DFT results

| formula | space group | system | theory | volume [Å³/atom] | experiment |
|---|---|---|---|---|---|
| rock-salt sodium bromide | Fm3̄m | - | DFT-LDA | 24.6 | volume = 26.65 Å³/atom (305 K, diffraction) |
| GeSiC2 | R3m | -3.6% biaxial strain in the (11-20) plane | SevenNet-l3i5 (machine-learned potential) | 11.5 | - |
| BN (boron nitride) | F4̄3m | - | SevenNet-0 (machine-learned potential) | 5.9 | volume = 5.91 Å³/atom (diffraction) |
| ordered Al₀.₂₅Sc₀.₂₅In₀.₅N | I4̄m2 | - | PET-OMat-S (machine-learned potential) | 11.6 | - |
| Nb₂TaVC₄ | I4̄m2 | - | DFT (r2SCAN) | 10.7 | - |
| SnCuAuIn | P3m1 | - | PET-MAD-S 1.6 (machine-learned potential) | 20.5 | - |
| AlB2-type YB2 | P6/mmm | +2% uniaxial strain along [11-20] | DFT (r2SCAN) | 12.3 | unstrained YB2 (P6/mmm): volume = 11.98 Å³/atom (diffraction) |
| epsilon-HfH2 | I4/mmm | - | DFT-LDA | 8.3 | volume = 8.79 Å³/atom (diffraction) |
| AlB2N2P | P3m1 | -1.5% biaxial strain in the (0001) plane | DFT (r2SCAN) | 9.3 | - |
| NiAs-type magnesium selenide | - | - | PET-OMAD-S (machine-learned potential) | 20.3 | - |
| wurtzite zinc(II) oxide | - | uniaxially strained by -2% along [0001] | DFT (PBEsol) | 11.8 | unstrained ZnO (P63mc): volume = 11.90 Å³/atom (293 K, diffraction) |
| Nowotny–Juza lithium zinc phosphide | - | at 12 GPa | PET-OMat-S (machine-learned potential) | 13.7 | LiZnP (F-43m) at ambient pressure: volume = 16.08 Å³/atom (diffraction) |
| BGaAl₂N₄ | I4̄ | - | DFT (PBEsol) | 9.4 | - |
| RhLaSi₃ | I4mm | - | DFT (r2SCAN) | 18.0 | - |
| D022 titanium trialuminide | - | uniaxially strained by -0.8% along [001] | DFT (PBEsol) | 15.5 | - |
| SnCdSe₂ | P4̄m2 | - | DFT (PBEsol) | 32.3 | - |